Simulation summary

## aluminum thiophosphate (AlPS4) (space group #112), +1% biaxial strain in the (001) plane
PBE+D3(BJ) results
lowest optical phonon at the zone centre (negative if imaginary): 69.90 cm⁻¹

## CsCl-type CuZr
PBEsol results
density: 7.653 g/cm³
mean distance to the nearest neighbour: 2.794 Å
lattice constant a: 3.226 Å
mean distance from the Zr site to its 8 nearest neighbours: 2.794 Å
experiment: a = 3.256 Å (reference value quoted for comparison with XRD); CuZr (amorphous): density = 7.3 g/cm³ (metallic glass)

## PbSrRb2Br6 (space group #14)
PET-OMat-S (machine-learned potential) results
lowest optical phonon at the zone centre (negative if imaginary): 15.95 cm⁻¹

## NbN (space group Fm-3m)
PBEsol+SOC results
density of states within about 0.2 eV of the Fermi level: 0.496 states/eV per atom

## CoLa2SiO6 (space group #123)
PBEsol results
volume: 10.7 Å³ per atom

## W4SSe7 (space group #8)
PET-MAD-S 1.6+D3(BJ) (machine-learned potential) results
volume: 20.5 Å³ per atom

## Nb2Ba4O9 (space group #176), +0.8% biaxial strain in the (0001) plane
PBEsol results
strain normal to the (0001) plane: -0.857 %

## cubic antiperovskite Ca3SbN, +2% uniaxial strain along [110]
HSE06@PBE results
calculated smallest direct gap: 1.300 eV